Simulation summary

Calculations on GaAlO3 (space group No. 155) with hybrid DFT (HSE06) yield a computed band gap of 5.93 eV. In the lab, GaAlO3 (alloy, R-3c) shows a band gap of 6.45 eV (film, XPS energy-loss onset).

Calculations on the (11-20) CoPd surface (space group No. 187) (5.3 Å thin film) with DFT (PBEsol) yield a mean distance to the nearest neighbour of 2.397 Å, a distance between the film's outermost nuclei of 4.120 Å and a shortest distance between two atoms of 2.291 Å.

Calculations on Mg8SiGe3 (space group No. 221) with DFT (PBE) yield a density of 2.791 g/cm³, a mean distance to the nearest neighbour of 2.766 Å, a lattice constant a of 6.399 Å, a mean distance from Ge to its 8 nearest neighbours of 2.773 Å and a mean distance from Si to its 8 nearest neighbours of 2.764 Å.

With DFT (r2SCAN), we obtain for MgGeP2 (space group Pna21) a lattice constant a of 6.743 Å, a lattice constant b of 8.110 Å, a lattice constant c of 6.477 Å, a density of 2.979 g/cm³, a mean distance to the nearest neighbour of 2.372 Å and a shortest distance between two atoms of 2.315 Å. As measured, MgGeP2 (sphalerite, F-43m) has a density of 2.92 g/cm³ (298 K, X-ray).

With DFT (r2SCAN), we obtain for cubic GaN a static permittivity of 9.9. When GaN (F-43m) is measured, the static permittivity is 9.3 (zincblende).

Calculations on a Tl_{Ni}^{0} center in Ni2TlS2 (space group No. 139) (relative to the pure elements, supercell of 25 atoms) with DFT (PBEsol) yield a defect formation energy of 2.29 eV.

With PW91, we obtain for the (001) surface of NiAl (space group P213) (11.6 Å film) a surface energy of 1.72 J/m2.

With SevenNet-l3i5 (machine-learned potential), we obtain for CdGePAs (space group No. 160) a lowest optical phonon at the zone centre (negative if imaginary) of 51.26 cm⁻¹.

With DFT (PBE), we obtain for Mg2SnGeO6 (space group No. 146) a lattice constant a of 5.180 Å and a lattice constant c of 13.79 Å.

With DFT (PBEsol), we obtain for W3Ge2Si4 (space group No. 12) a lowest optical phonon at the zone centre (negative if imaginary) of 145.8 cm⁻¹.

With DFT (LDA), we obtain for the (1 0 0) Na2CdSnTe4 surface (space group No. 121) (4.1 Å thin film) (remark: doubtful: it includes the strain energy of another functional's geometry) a surface energy of 0.31 J/m2.

Calculations on CsK3P2O6F2 (space group No. 31) with DFT (r2SCAN) (remark: doubtful: the cell and its end members may not have kept one structure) yield an energy of mixing from K2PO3F and Cs2PO3F in the Pnma structure of 26.08 meV/atom.

Calculations on an ultrathin sheet of Al2SeS (space group No. 164) (2 ML) with HSE06@PBE yield an ionization energy of 6.30 eV.

Calculations on Cr2Cl3Br3 (space group R3) with MS2 (remark: doubtful: it includes the strain energy of another functional's geometry) yield an energy of formation of -1.20 eV/atom.

Calculations on Si3C5 (space group No. 215) with PET-OMat-S (machine-learned potential) yield a shear modulus (Hill average) of 204.8 GPa, a Young's modulus (Hill average) of 472.8 GPa, an energy of mixing from Si and C in the Fd-3m structure of 151.0 meV/atom, a Poisson's ratio (Hill average) of 0.154, a Vickers hardness (empirical estimate) of 30.93 GPa and a longitudinal speed of sound in a polycrystal of 12.45 km/s.

With SevenNet-0+D3(BJ) (machine-learned potential), we obtain for an ultrathin sheet of InGaSe2 (space group No. 8) (2 ML) a cleavage energy of 0.29 J/m2.

With MACE-MPA-0 (machine-learned potential), we obtain for a Sn_{i}^{0} center in TaSnSe4 (space group No. 10) (relative to the pure elements, supercell of 24 atoms) (remark: doubtful: it includes the strain energy of another functional's geometry) a defect formation energy of 0.94 eV.

Calculations on a v_{O}^{0} center (site 2 of 3) in Sn3GeO8 (space group No. 71) (relative to the pure elements, supercell of 24 atoms) with PW91 (remark: doubtful: it includes the strain energy of another functional's geometry) yield a defect formation energy of 3.82 eV.

Calculations on Sb2SeSTe (space group No. 6) with r2SCAN+D4 yield a volume of 28.1 Å³/atom.

Calculations on a neutral I vacancy (site 2 of 2) in TlPbI3 (space group Cmcm) (30-atom cell, from the pure elements) with PET-OMat-S (machine-learned potential) yield a defect formation energy of 1.83 eV.

Calculations on the (0 1 0) SrHfRu4Si4 surface (space group No. 12) (6.2 Å thin film) with optB88-vdW yield a work function of 4.40 eV.

With DFT (r2SCAN), we obtain for the (0 0 1) KF surface (space group No. 225) (16.3 Å thin film) (remark: doubtful: it includes the strain energy of another functional's geometry) a surface energy of 0.24 J/m2.

With PET-OMat-S (machine-learned potential), we obtain for the (001) surface of Ag2CO3 (space group P21/m) (4.9 Å film) a surface energy of 0.31 J/m2.

Calculations on Sn3SiO8 (space group No. 12) with DFT (PBEsol) yield a volume of 11.0 Å³/atom.

Calculations on InAlGa2O6 (space group No. 146) with MACE-MPA-0 (machine-learned potential) yield a shear modulus (Hill average) of 82.63 GPa, a Young's modulus (Hill average) of 215.9 GPa, an elastic constant C11 of 332.0 GPa, an elastic constant C12 of 152.4 GPa, an elastic constant C13 of 108.4 GPa and an elastic constant C33 of 285.4 GPa.

Calculations on NaLi5ZnGa2 (space group Cm) with AM05 yield a density of states within about 0.4 eV of the Fermi level of 0.374 states/eV per atom.

Calculations on the (0001) Te-I surface (11.9 Å thin film) with HSEsol yield an electron affinity of 5.50 eV. When Te (hexagonal, P3121) is measured, the electron affinity is 4.44 eV.

With DFT (r2SCAN), we obtain for the (0 1 0) MgZnO2 surface (space group No. 12) (6.0 Å thin film) an electron affinity of 3.51 eV.

Calculations on layered LiMoO2 (space group No. 166) with DFT (PBEsol) yield a density of states within about 0.2 eV of the Fermi level of 0.242 states/eV per atom and a mean Fermi velocity of 6.627 10⁵ m/s.

With RPBE, we obtain for a neutral P vacancy in AlBNP (space group P-6m2) (48-atom cell) a computed gap between filled and empty levels of 0.000 eV.

Calculations on the (110) surface of NbP (space group I41md) (8.2 Å film) with DFT (r2SCAN) yield an electron affinity of 3.86 eV.

With DFT (PBEsol), we obtain for a neutral N vacancy (site 3 of 8) in GaAlN2 (space group Pm) (32-atom cell, from the pure elements) a defect formation energy of 3.93 eV.